Y2Zr3N4 in R-3m, No. 166 by DFT (r2SCAN) -> volume 14.7 Å³/atom
Ca11CdW2O12F12 in P1, No. 1 by r2SCAN+rVV10 -> volume 13.4 Å³/atom
ZnCN2 in I-42d by DFT (r2SCAN) -> volume 13.1 Å³/atom; vs experiment: volume 13.16 Å³/atom (293 K, diffraction)
Sc2C in P-3m1 by DFT (r2SCAN) -> volume 18.1 Å³/atom
CrNb4S4 in I4/m, No. 87 by DFT (r2SCAN) -> volume 16.6 Å³/atom
Ta8Nb4N11 in R-3m, No. 166 by DFT (r2SCAN) -> volume 11.1 Å³/atom
Mg6VMn3Fe5H30 in P1, No. 1 by DFT (r2SCAN) -> volume 7.1 Å³/atom
B19 MoIr by DFT (r2SCAN) -> volume 14.7 Å³/atom; vs experiment: volume 14.64 Å³/atom (diffraction)
ZnGeO3 in P3112, No. 151 by DFT (r2SCAN) -> volume 10.4 Å³/atom
Ni4Cu20Be22PbSn in Amm2, No. 38 by DFT (r2SCAN) -> volume 10.5 Å³/atom
GaSnTaO6 in Pbcn, No. 60 by hybrid DFT (HSE06) -> volume 11.0 Å³/atom
CuAlCl4 in Pbca by HSE06+D3 -> volume 23.7 Å³/atom; vs experiment: CuAlCl4 (Pna21): volume 25.06 Å³/atom (293 K, diffraction)